Calculated properties

Calculations on Mn$_{3}$Li$_{2}$S$_{4}$ (I$\bar{4}$2m) with DFT (PBE) yield a ρ$_{calc}$ of 2.89 g/cm³ and a cohesive energy of 3.92 eV/atom.

With r2SCAN meta-GGA, we obtain for RbFeO$_{5}$S (P2$_{1}$) a magnetic moment of 0.00 μB/atom.

With HSE06 hybrid DFT, we obtain for LaLi$_{2}$KF$_{6}$ (Fm$\bar{3}$m) an E$_{f}$ of -3.44 eV/atom.

With DFT (PBE), we obtain for Ru$_{4}$BaSi$_{2}$B$_{2}$ (P$\bar{4}$) a ρ$_{calc}$ of 7.27 g/cm³, an energy above the convex hull of competing phases of 129 meV per atom, a cohesive energy of 5.98 eV/atom and a density of states at the Fermi level of 0.07 per eV per atom.

Calculations on TlMn$_{2}$SbTe (I4mm) with r2SCAN meta-GGA yield an E(lowest non-FM order) − E(FM) of -336 meV per magnetic atom.

Calculations on the (120) surface of Mg2TiO4 (Pnma) with r2SCAN meta-GGA yield a specific surface energy of 1.29 J m⁻².

Calculations on RbCr(SeO4)2 (P-3) with r2SCAN meta-GGA yield a maximum local magnetic moment of 2.41 μ_B, a J$_{s}$ of 0.00 T and an E(lowest non-FM order) − E(FM) of -1 meV per magnetic atom.

With r2SCAN meta-GGA, we obtain for Yb4Mg3Ga (Im-3m) a compression modulus of 35 GPa.

Calculations on KAlTe2 (C2/c) with r2SCAN meta-GGA yield a mean atomic volume of 37.2 Å3/atom.

Calculations on Hg$_{3}$Te$_{2}$Se (C2) with r2SCAN meta-GGA yield a mean atomic volume of 31.4 Å3/atom.

With DFT (PBE), we obtain for BeCN$_{2}$ (P4$_{1}$2$_{1}$2) a magnetic moment of 0.00 μB/atom.

With r2SCAN+rVV10, we obtain for Ti$_{3}$As$_{2}$Te$_{2}$ (R$\bar{3}$m) a ρ$_{calc}$ of 6.07 g/cm³, a cohesive energy of 4.64 eV/atom and a density of states at the Fermi level of 0.527 per eV per atom.

With HSE06 hybrid DFT, we obtain for I$_{5}$Br$_{2}$Cl (P1) a calculated lowest direct bandgap of 2.04 eV.

Calculations on Bi$_{2}$OClF$_{3}$ (P$\bar{1}$) with r2SCAN+rVV10 yield an E$_{f}$ of -2.11 eV/atom.

Calculations on Ti$_{3}$GdCaN$_{5}$ (R3m) with r2SCAN meta-GGA yield a mean atomic volume of 11.2 Å3/atom.

Calculations on AuCsF$_{6}$ (R$\bar{3}$) with r2SCAN meta-GGA yield an elastic shear modulus of 6 GPa and an E of 16 GPa.

With r2SCAN meta-GGA, we obtain for K2CdSn (Cmcm) a ρ$_{calc}$ of 3.39 g/cm³ and a cohesive energy of 1.80 eV/atom.

Calculations on AgKF$_{2}$ (I4$_{1}$/amd) with PBEsol, harmonic yield a minimum PBEsol ω$_{opt}$ at Γ (< 0 if imaginary) of 61 cm^-1, an ω$_{max}$(Γ) (PBEsol, no NAC) of 311 cm^-1, a PBEsol frequency of the softest cell-doubling mode (negative values denote imaginary modes) of 43 cm^-1, a PBEsol frequency of the most unstable phonon mode (negative, or 0 if no mode is unstable) of 0 cm^-1, an upper edge of the PBEsol phonon spectrum of 381 cm^-1 and a PBEsol mean phonon frequency ⟨ω⟩ of 148 cm^-1.

In experiments on SrBiO3 (P21/c), the volume is 15.38 Å³/atom (diffraction). Calculations on SrBiO3 (P21/c) with HSE06 hybrid DFT yield a mean atomic volume of 15.4 Å3/atom.

Experimentally, SbPO4 (P21/m) has a bulk modulus of 36 GPa (monoclinic layered, 300 K, high-pressure powder XRD). With r2SCAN+rVV10, we obtain for SbPO$_{4}$ (P2$_{1}$/m) a compression modulus of 46 GPa.

Calculations on CoFeW$_{4}$B$_{4}$ (P4/m) with r2SCAN meta-GGA yield an E$_{f}$ of -0.35 eV/atom.

Calculations on V$_{2}$TaFeO$_{8}$ (Cmmm) with r2SCAN+U yield a calculated band gap E$_{g}$ of 0.84 eV.

Calculations on Ta3Os5 (I4/mmm) with DFT (PBE) yield an E$_{f}$ of -0.10 eV/atom.

With r2SCAN meta-GGA, we obtain for Mn$_{2}$NaAsS (P2/m) a ρ$_{calc}$ of 3.82 g/cm³, an energy above the convex hull of competing phases of 11 meV per atom and a cohesive energy of 3.52 eV/atom.

With r2SCAN meta-GGA, we obtain for FeLi$_{6}$Cl$_{8}$ Suzuki phase an E$_{f}$ of -1.88 eV/atom.

With r2SCAN meta-GGA, we obtain for BeLiH$_{3}$ (C222$_{1}$) an E$_{f}$ of -0.25 eV/atom.

Calculations on Na2BaSnS4 (I-42m) with r2SCAN+rVV10 yield an energy above the convex hull of competing phases of 13 meV per atom.

With r2SCAN meta-GGA, we obtain for ZrTi2Fe3 (P63/mmc) a maximum local magnetic moment of 2.36 μ_B, a J$_{s}$ of 0.52 T and a modulus of the electron spin polarization P(E$_{F}$) of 7 %.

With PBEsol, quasi-harmonic to first order, we obtain for WSrKCsO$_{5}$ (P4/nmm) a PBEsol coefficient of linear thermal expansion (CLTE) at 300 K, averaged over the three axes of 17.4 ppm/°C, an average α$_{L}$ (PBEsol, 300–1000 K) of 18.4 ppm/°C, a GGA-PBEsol mean Grüneisen coefficient at 300 K of 1.35 and a PBEsol thermal pressure coefficient at 300 K of 2.68 MPa/K.

Calculations on Zn$_{3}$Li$_{2}$O$_{4}$ (Cmcm) with r2SCAN meta-GGA yield a mean atomic volume of 10.8 Å3/atom.

With r2SCAN+rVV10, we obtain for Ca$_{2}$SrBr$_{6}$ (Pbcn) a mean atomic volume of 33.4 Å3/atom.

With r2SCAN meta-GGA, we obtain for RhMg$_{2}$B$_{2}$ (Immm) a compression modulus of 146 GPa.